First-principles data

Compound	Symmetry	Theory	Computed E_g [eV]	lab value
CsRb3S2	P-4m2	DFT-HSE06	2.84	-
Cu3 F12 Na4 Rb1	Im-3	DFT-HSE06	0.00	-
Nb1 Pb1 Rb1 S4	P21/m	DFT-HSE06	2.94	-
BaLaCuS3	Pnma	DFT-HSE06	1.91	-
Ba1 N1 O2 Ta1	P4mm	DFT-HSE06	2.60	Ba1 N1 O2 Ta1 (Pm-3m): band gap = 1.88 eV (powder, UV-vis diffuse reflectance)
Po1 Rb2	Fm-3m	r2SCAN+rVV10	1.78	-
Ag1 Lu1 Si1	P-62m	DFT-HSE06	0.00	-
B2 Bi1 F1 O4	P32	DFT-HSE06	5.95	band gap = 4.43 eV (powder, 295 K, UV-Vis diffuse reflectance)